Simulation summary

formula  symmetry  measured  method  remark  low-frequency dielectric constant
(NH4)6Sb4(SO4)3F12  P3  static permittivity 7.6 (single crystal, along a, independent of temperature)  DFT-LDA  -  9.0
calcite-type magnesium carbonate  -  static permittivity 8.1 (291 K, at 200 kHz)  HSEsol  -  6.5
rock-salt NaBr  Fm-3m  static permittivity 6.44 (298 K, at 1.6 kHz)  r²SCANh  -  6.1
alpha-tin monosulfide  -  static permittivity 32 (orthorhombic, distorted NaCl)  revPBE  -  22.1
B2 cesium bromide  -  static permittivity 6.38 (4.2 K)  DFT (PBE)  -  9.7
MgAl2O4 spinel  Fd-3m  static permittivity 8.75 (microwave dielectric measurement)  revPBE  -  8.9
dolomite CaMg(CO3)2  R-3  static permittivity 6.8 (dolomite)  hybrid DFT (HSE06)  -  7.4
orthorhombic gadolinium aluminate  -  static permittivity 18.4 (ceramic, at 10 GHz)  DFT (PBEsol)  on the crystal relaxed again in that  19.8